Computed values

compound, symmetry, case, theory, remark, result, measured
PbSnSTe, Pmm2, +1% biaxial strain in the (001) plane, SevenNet-l3i5 (machine-learned potential), -, volume per atom 32.1 Å^3/atom, -
Ga2BP3, Imm2, +1.5% (001) biaxial strain, PBEsol+D3(BJ), -, hole eff. mass (directional harmonic avg.) 0.241 m_e, -
orthorhombic nickel monogermanide, -, -, PW91, -, formation energy -0.31 eV atom⁻¹, -
ordered Sc0.5Ga0.5N, P-4m2, "uniaxial [100] strain of +4.5%, laterally clamped", revPBE, -, "strain energy 20.08 meV atom⁻¹; uniaxial stress (+ tensile, − compressive) 10.14 GPa", -
BaGd, Pm-3m, +2% biaxial strain in the (001) plane, DFT-LDA, doubtful, mean density of states in a window of roughly ±0.2 eV centred on E_F 3.455 states/eV per atom; near-E_F spin polarization -46.13 %, -
stannite Cu2ZnGeSe4, I-42m, at 4 GPa, PET-MAD-S 1.6 (machine-learned potential), -, volume per atom 20.7 Å^3/atom, Cu2ZnGeSe4 (I-42m) at ambient pressure: volume = 21.73 Å³/atom (diffraction)
ZnSnSb2, P-4m2, -, PET-OMat-S (machine-learned potential), -, lowest zone-center optical phonon frequency (negative if imaginary) 43.12 cm⁻¹, -
cubic SrTiO3, Pm-3m, "+2% uniaxial strain along [001], other dimensions held", PET-OMAD-S (machine-learned potential), -, lowest zone-center optical phonon frequency (negative if imaginary) -174.3 cm⁻¹, -
MgZn2O3, P3m1, "P3m1 chemical order, 17% hetero-pairs", rigid-ion Morse (force field), -, volume per atom 11.8 Å^3/atom, -
Hf2Ni2Sn, P4/mbm, +0.5% uniaxial strain along [001], SevenNet-0 (machine-learned potential), -, "strain energy 0.064 meV atom⁻¹; uniaxial stress (+ tensile, − compressive) 0.241 GPa", -
RuNi2Ga, Fm-3m, -, DFT (PBEsol), without LO-TO splitting, highest phonon wavenumber at q = 0 (without LO–TO splitting) 218 cm⁻¹, -
PtPd3Si4, Pm, +1.2% (010) biaxial strain, DFT (r2SCAN), -, theoretical E_gap 0.00 eV, -